Simulation summary

| compound | symmetry | measured | theory | V/N [Å³ per atom] |
|---|---|---|---|---|
| TiNiSb | F$\bar{4}$3m, No. 216 | volume 16.92 Å³/atom (diffraction) | MACE-MPA-0 (machine-learned potential) | 17.2 |